Relaxed structures from a DFT study of In2O3 (Ia-3) with I on 2.08% of the O sites (9.5×10²⁰ cm⁻³); periodic array of neutral dopants, at the undoped r2SCAN lattice

They can include metastable forms, forms that only their symmetry keeps from distorting, and reference structures, such as a clean host or a free molecule. Many lattices were held, and may come from another functional.

A doped cell (1 I, 32 In and 47 O atoms), relaxed in r2SCAN on the undoped crystal's lattice:
80
Lattice="10.1568 0 0 0 10.1568 0 0 0 10.1568" pbc="T T T"
In 7.537 2.18 0.046
In 2.554 2.889 0.034
In 5.061 5.083 0.007
In 7.594 7.29 0.021
In 0.007 10.136 0.009
In 10.142 5.183 0.065
O 3.678 1.331 0.947
O 8.74 8.82 0.947
O 6.47 3.745 0.994
O 1.452 6.433 0.988
O 9.177 1.429 1.312
O 0.938 3.664 1.322
O 6.051 6.485 1.348
O 4.133 8.702 1.309
O 6.4 0.944 1.412
O 3.733 4.103 1.438
O 1.344 9.155 1.412
O 8.799 6.067 1.47
In 5.115 2.551 2.155
In 0.012 7.589 2.163
In 2.203 5.107 2.527
In 2.928 10.103 2.478
In 7.918 10.136 2.499
In 7.283 5.056 2.564
In 0.004 2.517 2.85
In 5.081 7.594 2.875
O 1.413 0.95 3.557
O 4.272 1.322 3.634
O 9.075 8.583 3.639
O 6.41 9.156 3.647
O 8.838 4.07 3.697
O 3.756 6.033 3.656
O 6.056 3.627 3.758
O 0.967 6.521 3.755
O 8.738 1.263 4.042
O 1.477 3.767 4.029
O 6.513 6.396 4.107
O 3.659 8.797 4.094
In 2.894 2.356 4.74
In 0.024 9.859 4.781
In 7.64 2.858 5.107
In 5.121 5.101 5.096
In 10.147 5.089 5.101
In 2.565 7.246 5.075
In 7.579 7.933 5.092
In 5.107 10.101 5.092
O 6.523 1.326 6.049
O 3.699 3.772 6.029
O 1.449 8.812 6.019
O 8.736 6.456 6.051
I 0.744 1.81 6.263
O 3.749 0.978 6.433
O 4.113 6.508 6.429
O 6.063 8.716 6.434
O 8.843 9.195 6.435
O 6.396 4.107 6.525
O 1.341 6.042 6.509
O 9.094 3.778 6.552
In 5.083 2.537 7.277
In 10.152 7.631 7.273
In 7.314 0.003 7.598
In 2.874 5.08 7.622
In 7.903 5.157 7.623
In 2.299 10.089 7.644
In 5.095 7.603 7.963
In 9.994 2.736 8.474
O 3.782 9.161 8.733
O 8.774 0.994 8.802
O 6.035 1.421 8.806
O 4.083 3.654 8.807
O 1.33 4.207 8.838
O 6.393 6.066 8.757
O 9.172 6.556 8.836
O 1.007 8.739 8.796
O 1.424 1.346 9.24
O 3.649 6.412 9.186
O 6.527 8.829 9.169
O 8.567 3.887 9.385
In 5.096 10.144 10.138
In 2.556 7.944 10.151
